Q: What does r²SCAN+rVV10 give for K2UNpS6 (space group P21/c)?
A: The computed least direct gap is 0.49 eV and the computed band gap with spin-orbit coupling is 0.26 eV.

Task: estimate the HSE result for Ag1 Al1 Ba1 F6 (space group P312).
Answer: computed least direct gap 5.10 eV, computed band gap with spin-orbit coupling 4.97 eV and computed least direct gap with spin-orbit coupling 4.99 eV

Q: What does r²SCAN give for Nb2Co2AlSb (space group I-42d)?
A: The bulk over shear modulus is 1.81, the longitudinal sound speed is 6.28 km/s, the transverse sound speed is 3.54 km/s, the mean sound speed is 3.94 km/s, the Debye temperature is 461 K and the minimum lattice thermal conductivity is 1.1 W/(m K).

Task: estimate the r²SCAN+rVV10 result for Br1 Ce1 O1 (space group P4/nmm).
Answer: nearest neighbours (Ce–O) 2.36 Å and nearest neighbours (Ce–Br) 3.25 Å

Q: What does r²SCAN+rVV10 give for As4 Si2 Sr3 (space group C2/c)?
A: The elastic constant (C46) is -2.5 GPa.

Task: estimate the r²SCAN result for Co1 Fe1 Ge2 Mg2 (space group Ibam).
Answer: magnetisation 0.12 T and spin polarisation at Fermi level 39 %

Q: What does r²SCAN give for Ba1 Na2 O7 Pa2 (space group I4/mmm)?
A: The nearest neighbours (Pa–O) is 2.05 Å, the nearest neighbours (Na–O) is 2.35 Å and the nearest neighbours (Ba–O) is 2.95 Å.

Q: What does r²SCAN give for La2Rh4ZnP3 (space group P-4m2)?
A: The absorption of a small sphere in water (400 to 700 nm) is 15 μm²/μm³ and the absorption of a small sphere in water (700 to 1350 nm) is 5.7 μm²/μm³.

Q: What does r²SCAN give for Ce2Rh15Si7 (space group Pm-3m)?
A: The formation energy is -0.9 eV per atom.

Task: estimate the r²SCAN result for La1 Pd3 Zn9 (space group C2/m).
Answer: width of hyperbolic range 0.00 eV and mean interband ε2 from 800 to 2500 nm 58

Task: estimate the r²SCAN result for In1 Ni2 Pt1 (space group I4/mmm).
Answer: colour CIELAB (L*) 81, colour CIELAB (a*) 0.00, colour CIELAB (b*) 9 and colour CIELAB (C*) 9

Task: estimate the r²SCAN result for Sr2Ca6IrPd (space group Fm-3m).
Answer: site moments (Sr) 0.13 μB, site moments (Ir) 0.14 μB and site moments (Pd) 0.06 μB

Q: What does r²SCAN give for Pd1 Pt4 Ta1 (space group C2/m)?
A: The interband ε2 (3 eV) is 27 and the interband ε2 (5 eV) is 8.1.

Task: estimate the HSE result for Ni1 Ru1 Si2 (space group P21).
Answer: computed band gap 0.0 eV

Task: estimate the r²SCAN result for Ni6Zn5Al (space group P2/m).
Answer: computed band gap 0.0 eV

Q: What does r²SCAN+U give for Bi1 K3 Ni2 O6 (space group C2/m)?
A: The hole mass (at 8° from [10−1]) is 4.4 m_e, the hole mass (along b) is 16 m_e and the hole mass (along [101]) is 27 m_e.

Task: estimate the r²SCAN result for Am2O2I (space group C2/m).
Answer: bulk over shear modulus 2.21, longitudinal sound speed 2.92 km/s, transverse sound speed 1.55 km/s, mean sound speed 1.74 km/s, Debye temperature 183 K and minimum lattice thermal conductivity 0.42 W/(m K)

Task: estimate the r²SCAN result for In2 Ir1 Mg6 (space group Immm).
Answer: mean Bader charge (Mg) 1.41 e, mean Bader charge (Ir) -4.09 e and mean Bader charge (In) -2.18 e

Q: What does r²SCAN give for Cu1 F3 Fr1 (space group I4/mcm)?
A: The electron density of states mass is 4.9 m_e, the effective density of conduction states at 300 K is 2.7e+20 per cm³, the distance to the next conduction band of its spin is 0.02 eV, the hole mass is 4.8 m_e, the hole density of states mass is 4.5 m_e and the effective density of valence states at 300 K is 2.4e+20 per cm³.

Q: What does r²SCAN give for Gd1 Hg1 Pd1 (space group P-62m)?
A: The site moments (Gd) is 7.14 μB.

Q: What does r²SCAN give for Sc5AuGa4 (space group P4/mmm)?
A: The plasma frequency is 3.10 eV, the rms Fermi velocity is 3.85 ×10⁵ m/s, the resistivity times mean free path is 22.0 ×10⁻¹⁶ Ω m², the lowest plasma frequency is 1.73 eV, the highest plasma frequency is 3.59 eV and the resistivity times mean free path along best axis is 16.6 ×10⁻¹⁶ Ω m².

Task: estimate the r²SCAN result for Cs1 Np1 O8 P2 (space group P-3).
Answer: electron density of states mass 14 m_e, effective density of conduction states at 300 K 1.3e+21 per cm³, distance to the next conduction band of its spin 0.00 eV, distance to the conduction bottom of the other spin 0.57 eV, hole mass 33 m_e and hole density of states mass 9.9 m_e

Task: estimate the r²SCAN result for Ag1 Ca3 Pt8 (space group R3m).
Answer: plasma frequency 4.42 eV, rms Fermi velocity 4.91 ×10⁵ m/s, resistivity times mean free path 13.6 ×10⁻¹⁶ Ω m², lowest plasma frequency 4.40 eV, highest plasma frequency 4.45 eV and resistivity times mean free path along best axis 12.9 ×10⁻¹⁶ Ω m²

In experiments on Ca1 Li1 Mg1 N3 Si1 (C2/m), the band gap is 4.6 eV (powder, doped, UV/vis reflectance edge).
Q: What does r²SCAN give for Ca1 Li1 Mg1 N3 Si1 (space group C2/m)?
A: The r2SCAN gap without the coupling is 3.46 eV.

Q: What does HSE give for Nd(HSeO3)(SeO3)·2H2O (space group P212121) (remark: 4f levels left out)?
A: The computed least direct gap is 6.11 eV.

Q: What does r²SCAN+rVV10 shifted to the HSE06 gap give for PdGeSeS2 (space group C2/m)?
A: The refractive index at long wavelengths is 2.81, the electronic permittivity is 7.90, the refractive index at 589 nm is 3.20, the birefringence at long wavelengths is 0.453, the birefringence at 589 nm is 0.582 and the onset of direct absorption at 1 per μm is 2.36 eV.

Q: What does r²SCAN give for Zr2Ni2In (space group P42/mnm)?
A: The volume is 17 Å³ per atom.

Task: estimate the r²SCAN+U result for Ti2VO5(OH) (space group P21/c).
Answer: electrons per atom (filled shells, H 1s) 0.3 and band centre from the valence band top (filled shells, H 1s) -8.06 eV

Task: estimate the r²SCAN+SOC result for C30H24N4 (space group P-1).
Answer: valence spin splitting 0.00 meV, valence spin splitting coefficient α 0.00 eV Å, conduction spin splitting 0.00 meV and conduction spin splitting coefficient α 0.00 eV Å

Q: What does r²SCAN+rVV10 shifted to the HSE06 gap give for C17H17N3Zn (space group C2/c)?
A: The refractive index at long wavelengths is 1.89, the electronic permittivity is 3.56, the refractive index at 589 nm is 2.00, the birefringence at long wavelengths is 0.453, the birefringence at 589 nm is 0.548 and the onset of direct absorption at 1 per μm is 2.67 eV.

Task: estimate the r²SCAN result for Mn1 Nb6 Rh1 (space group Pm-3).
Answer: states at the Fermi level 0.81 per eV per atom

Task: estimate the r²SCAN result for Al5 Pd1 Pt1 Sr1 (space group Imm2).
Answer: volume 19 Å³ per atom